- Mn4Fe3Ni in I4/mmm, #139: DFT-PBEsol density 8.478 g/cm³, mean distance to the nearest neighbour 2.410 Å, lattice constant a 3.954 Å, lattice constant c 11.18 Å, mean distance from the Fe site to its 8 nearest neighbours 2.416 Å
- RuIrNi2Cu8 in I4/mmm, #139: DFT (LDA) (remark: doubtful: it includes the strain energy of another functional's geometry) energy of formation 0.12 eV per atom
- NiSn2P3 in Cm, #8: PET-OMat-S (machine-learned potential) shear modulus (Hill average) 25.25 GPa, Young's modulus (Hill average) 67.31 GPa, Poisson's ratio (Hill average) 0.333, longitudinal speed of sound in a polycrystal 4.575 km/s, transverse speed of sound in a polycrystal 2.290 km/s, elastic Debye temperature 271.5 K
- MgMoMn2B4 in Pmmm, #47: SevenNet-l3i5 (machine-learned potential) energy of formation -0.36 eV per atom
- CsCrS2O8 in P-3, #147: DFT-PBEsol bulk modulus 31 GPa
- UGe2 in Cmmm, #65, (100) plane strained biaxially by +1.5%: DFT-HSE06 density of states within about 0.2 eV of the Fermi level 0.423 states/eV per atom, spin polarisation near the Fermi level 1.10 %, largest spin moment on one atom 1.786 μB [observed: unstrained UGe2 (orthorhombic, Cmmm): ordered moment 1.5 μB (single crystal, for U)]
- Ti2Mo8AlNi in P-1, at 9 GPa: PET-OMat-S (machine-learned potential) volume 14.7 Å³ per atom
- MgZn5S6 in C222, -3% uniaxial strain along [001]: GW (G0W0 from PBEsol) calculated smallest direct gap 3.403 eV, median energy of the optical transitions 7.555 eV